{"formula": "Ba₂SO₅", "sg": "C2", "xc": "MACE-MPA-0 (machine-learned potential)", "formation energy [eV/atom]": -1.77}
{"formula": "Zr₃Nb₂N₅", "sg": "C2/m", "case": "(100)-oriented surface, 18.4 Å thick", "xc": "r2SCAN+D3(BJ)-ATM+SOC", "work function [eV]": 4.49}
{"formula": "CsCl₂", "sg": "I4/mmm", "case": "Sr_Cs defect, 1 out of 10", "xc": "HSE06", "lattice constant a [Å]": 4.715, "lattice constant c [Å]": 22.23, "change in volume per atom [%]": -3.955}
{"formula": "NaTaO₃", "sg": "Cmcm", "case": "neutral Ta_Na defect (4-fold site), 40 atoms per supercell", "xc": "LC-ωPBE", "remark": "doubtful: the moment doesn't fit the electron count, so bands are partly filled on this k-mesh", "calculated widest gap near the Fermi level [eV]": 3.130, "calculated gap between filled and empty levels [eV]": 0.000, "net spin moment of the cell [μB]": 1.5, "largest spin moment on one atom [μB]": 1.448, "experiment": "undoped NaTaO3 (perovskite, Pnma): band gap = 4.0 eV (powder, diffuse reflectance)"}